Calculated properties

scandium sesquisulfide (Sc$_{2}$S$_{3}$) (space group Fddd)
functional: r²SCAN+D3(BJ)
directionally averaged hole effective mass (harmonic mean): 0.468 mₑ

C5FeO5 (space group C2/c), at 4 GPa
functional: r²SCAN+D3(BJ)
remark: doubtful
directionally averaged hole effective mass (harmonic mean): 5.239 mₑ

Al$_{2}$BaB$_{2}$O$_{7}$ (space group Cmcm)
functional: r²SCAN
directionally averaged hole effective mass (harmonic mean): 2.303 mₑ

ZnPbTe$_{2}$ (space group R3m), +2% biaxial strain in the (0001) plane, other dimensions held
functional: rVV10
directionally averaged hole effective mass (harmonic mean): 0.369 mₑ
E$_{strain}$: 6.152 meV atom⁻¹
half-trace of the in-plane stress tensor (compression negative): 1.324 GPa

Si$_{3}$Ge$_{4}$ (space group C2/m), at 1 GPa
functional: r²SCAN
directionally averaged hole effective mass (harmonic mean): 0.151 mₑ

silicon carbide (SiC) (space group P3m1), +1% uniaxial strain along [1-100]
functional: GGA-PBEsol
directionally averaged hole effective mass (harmonic mean): 0.656 mₑ
median photon energy of the optical transitions: 7.138 eV
E$_{strain}$: 1.467 meV atom⁻¹
stress along the uniaxial loading direction (positive for tension): 4.598 GPa
experiment: unstrained SiC (4H, P63mc): hole mass = 1 m_e (300 K)

TlH$_{2}$N (space group P2$_{1}$/m), +0.5% biaxial strain in the (001) plane
functional: r²SCAN+rVV10
directionally averaged hole effective mass (harmonic mean): 0.781 mₑ
E$_{strain}$: -0.041 meV atom⁻¹
half-trace of the in-plane stress tensor (compression negative): 0.207 GPa

CCl$_{2}$F$_{3}$I (space group Cmce), +2.4% uniaxial strain along [001], other dimensions held
functional: rev-vdW-DF2
directionally averaged hole effective mass (harmonic mean): 1.463 mₑ

CdGa2O4 (space group P-42m)
functional: GGA-PBEsol
remark: doubtful
directionally averaged hole effective mass (harmonic mean): 0.723 mₑ

Ga$_{3}$In$_{2}$N$_{5}$ (space group Cm)
functional: GGA-PBEsol
directionally averaged hole effective mass (harmonic mean): 0.182 mₑ

Sr2ZrPbO6 (space group Pmna)
functional: r²SCAN
remark: doubtful
directionally averaged hole effective mass (harmonic mean): 0.776 mₑ

SrCaO4 (space group C2/m)
functional: SCAN
remark: doubtful
directionally averaged hole effective mass (harmonic mean): 1.439 mₑ

MgAg2GeSe4 (space group P1)
functional: MS1
directionally averaged hole effective mass (harmonic mean): 0.323 mₑ
median photon energy of the optical transitions: 4.316 eV

Li2HgSiSe4 (space group Aem2)
functional: GGA-PBEsol
directionally averaged hole effective mass (harmonic mean): 0.893 mₑ
arithmetic mean of the Voigt and Reuss shear moduli: 13.19 GPa
Young's modulus E in the Hill approximation: 35.09 GPa
maximum zone-centre phonon frequency ω$_{max}$ of the modelled cell: 437.9 cm⁻¹
energy relative to the I$\bar{4}$2m ordering: 3.283 meV atom⁻¹
ν (Hill average): 0.330

Zn$_{2}$Cd$_{3}$MgS$_{6}$ (space group P3m1)
functional: TASK
directionally averaged hole effective mass (harmonic mean): 0.662 mₑ

brownmillerite In$_{2}$Sr$_{2}$O$_{5}$ (space group Ima2), -0.5% uniaxial strain along [010]
functional: GGA-PBEsol
remark: doubtful
directionally averaged hole effective mass (harmonic mean): 0.723 mₑ

silicon dioxide (SiO$_{2}$) (space group Ama2), at 12 GPa
functional: mBJ
remark: doubtful
directionally averaged hole effective mass (harmonic mean): 5.657 mₑ

SnAg$_{2}$MgS$_{4}$ (space group I222)
functional: MGGAC
directionally averaged hole effective mass (harmonic mean): 0.617 mₑ

Al$_{2}$SSe$_{2}$ (space group I4$_{1}$md), at 1 GPa
functional: TM
directionally averaged hole effective mass (harmonic mean): 0.495 mₑ

C$_{9}$Fe$_{3}$O$_{9}$Te$_{2}$ (space group P$\bar{1}$), at 1 GPa
functional: LDA
remark: doubtful
directionally averaged hole effective mass (harmonic mean): 4.668 mₑ

ZnSnSSe (space group P3m1), +3% biaxial strain in the (0001) plane
functional: rev-vdW-DF2
directionally averaged hole effective mass (harmonic mean): 0.350 mₑ
half-trace of the in-plane stress tensor (compression negative): 2.626 GPa

InZnAgTe$_{3}$ (space group Cm)
functional: LMBJ
directionally averaged hole effective mass (harmonic mean): 0.669 mₑ

indium niobate (InNbO$_{4}$) (space group P2/c), +1.5% uniaxial strain along [010]
functional: LDA
remark: doubtful
directionally averaged hole effective mass (harmonic mean): 1.982 mₑ

NiWO4 (space group P2/c), at 6 GPa
functional: r²SCAN
directionally averaged hole effective mass (harmonic mean): 1.633 mₑ
maximum atom-resolved spin moment: 1.648 μB
experiment: NiWO4 (P2/c): ordered moment = 2.25 μB (for Ni, by neutron diffraction, on a single crystal)

HgIn2Se4 (space group I-4)
functional: r²SCAN
directionally averaged hole effective mass (harmonic mean): 0.270 mₑ

C4H4N6O5 (space group P21/c)
functional: HSE06+D3
remark: doubtful
directionally averaged hole effective mass (harmonic mean): 4.028 mₑ

C$_{16}$H$_{22}$N$_{2}$O$_{4}$S (space group P1), at 2 GPa
functional: HLE17
directionally averaged hole effective mass (harmonic mean): 1.289 mₑ

GeIn$_{2}$S$_{4}$ (space group C2/m)
functional: GGA-PBEsol
directionally averaged hole effective mass (harmonic mean): 0.345 mₑ

InAlS$_{2}$ (space group R3m)
functional: HLE17
directionally averaged hole effective mass (harmonic mean): 0.371 mₑ

Ba2Ag2ZrSe4S (space group Cm)
functional: r²SCAN
directionally averaged hole effective mass (harmonic mean): 0.410 mₑ

lanthanum zirconate pyrochlore, +2.4% biaxial strain in the (111) plane
functional: r²SCAN
remark: doubtful
directionally averaged hole effective mass (harmonic mean): 0.867 mₑ

PtCuF$_{6}$ (space group P$\bar{1}$)
functional: HISS
remark: doubtful
directionally averaged hole effective mass (harmonic mean): 4.250 mₑ